crystal, space group, system, functional, remark, result, expt.
CoPt3Pd8Ni4, R3m, -, PBEsol, doubtful, net magnetic moment μ 0.40 μB/atom, -
ScAlN2, "Pna2_1, orthorhombic", -, PBEsol, -, formation energy -1.59 eV atom⁻¹, -
Pb6C4SnGe, "C2, monoclinic", -, PBE, -, ρ_calc 8.521 g cm⁻³; mean nearest-neighbour distance 2.433 angstrom; unit-cell edge length a 5.886 angstrom; lattice constant b 16.94 angstrom; cell length c 5.795 angstrom; β (conventional cell) 90.19 °, -
Al6PAs2Sb3, "P3m1, trigonal", "silicon replacing antimony (SiSb) (site 3 of 3), 1 in every 12 substituted", MACE-MPA-0 (machine-learned potential), -, ΔE_sub 0.64 eV, -
Ga2Al3P2As3, "Cm, monoclinic", "sulfur replacing phosphorus (SP) (next to 3 Al and 1 Ga), x_S = 12.5%", PBE, -, unit-cell edge length a 20.81 angstrom; lattice constant b 3.985 angstrom; cell length c 5.643 angstrom; average distance from the dopant site to its 4 nearest neighbors 2.477 angstrom; volume change per atom 0.362 %, -
chalcopyrite GaAlP2(110) slab, -, slab thickness = 7.7 Å, PET-OMat-S (machine-learned potential), -, γ_surf 0.82 J m-2, -
niobium nitride (NbN), "P-3m1, trigonal", -, r²SCAN, -, electronic density of states near the Fermi level (within about 0.4 eV) 0.308 states/eV per atom, -
SnGeSiN4, "Imma, orthorhombic", "antimony replacing germanium (SbGe), 1 in every 4 substituted", PET-OMat-S (machine-learned potential), -, ΔE_sub 1.54 eV, -
AlB3P4, "P-43m, cubic", -, r²SCAN, -, max. Γ phonon freq. (computed cell) 706.4 cm^-1; excess enthalpy over a mechanical mixture of F-43m AlP and F-43m BP 271.7 meV/atom, -
WRuSi, "P-62m, hexagonal", -, PBEsol, -, electronic density of states near the Fermi level (within about 0.4 eV) 0.867 states/eV per atom, -
copper indium sulfide (CuInS2), "P6_3/mmc, hexagonal", "zinc replacing copper (ZnCu), 1 in every 8 substituted", r2SCAN+rVV10, doubtful: it includes the strain energy of another functional's geometry, ΔE_sub 0.55 eV, -
CoNiO2, "R-3m, rhombohedral", "fluorine replacing oxygen (FO), x_F = 25%", LDA, not the ground state; doubtful, electronic density of states near the Fermi level (within about 0.4 eV) 1.286 states/eV per atom; DOS spin polarization near E_F -59.34 %; M_tot per cell 8.023 Bohr magnetons; largest atomic spin magnetic moment 2.309 Bohr magnetons, -
HfSnSeS3, C2/m, -, PBEsol, doubtful: it includes the strain energy of another functional's geometry, formation energy -0.93 eV atom⁻¹, -
Ti2InN MAX phase, -, "zinc replacing indium (ZnIn), 1 in every 8 substituted", PBEsol, -, ΔE_sub 0.09 eV, -
tetragonal perovskite strontium hafnate(100) slab, -, slab thickness = 5.7 Å, PBEsol, -, mean nearest-neighbour distance 2.081 angstrom; slab thickness between the outermost nuclei 4.686 angstrom; minimum interatomic distance 1.920 angstrom, -
beta-alane, -, "neutral aluminum vacancy (VAl), 64-atom supercell, Al-rich conditions", PBE, -, energy of formation 7.43 eV, -
InAlP2, P-4m2, -, LDA, -, theoretical largest spacing between adjacent energy levels near the Fermi level 1.282 eV; theoretical electronic gap between occupied and empty levels 1.282 eV, "Al0.5In0.5P (alloy, F-43m): smallest direct gap = 2.61 eV (film, 6e+17 carriers per cm³, p-type cladding layer in laser structure, photoreflectance)"
NaCl-type ytterbium monosulfide(001) slab, -, slab thickness = 8.5 Å, r²SCAN, 4f levels left out, ionization energy 5.03 eV, -
Ni3Al4(001) slab, "C2/m, monoclinic", slab thickness = 9.1 Å, PBEsol, -, mean nearest-neighbour distance 2.375 angstrom; slab thickness between the outermost nuclei 7.398 angstrom; minimum interatomic distance 2.339 angstrom, -
KLaTi2O6, "P4/mmm, tetragonal", "neutral potassium vacancy (VK), 40-atom cell, chemical potentials of the pure elements", LDA, -, energy of formation 4.63 eV, -
L12 Pd3Fe, -, -, PBEsol, -, unit-cell edge length a 3.825 angstrom; ρ_calc 11.13 g cm⁻³; mean nearest-neighbour distance 2.705 angstrom; minimum interatomic distance 2.705 angstrom, "a = 3.851 Å (cP4, L1_2 type)"
orthorhombic magnesium germanium nitride(010) slab, "Pna2_1, orthorhombic", slab thickness = 16.6 Å, PBE0@PBE, -, theoretical smallest valence-to-conduction band gap at the same k-point 4.268 eV, "MgGeN2 (Pna21): band gap = 4.28 eV (film, optical transmittance)"
beta-silicon nitride, "P6_3/m, hexagonal", "neutral silicon vacancy (VSi), 28-atom supercell, Si-rich conditions", PBE, -, energy of formation 11.30 eV, -
BaSr3Ca2Mo2O12, P-4m2, -, PET-OMAD-S (machine-learned potential), doubtful: the cell and its end members may not have kept one structure, excess enthalpy over a mechanical mixture of Fm-3m Ba2CaMoO6 and Fm-3m Sr2CaMoO6 0.821 meV/atom, -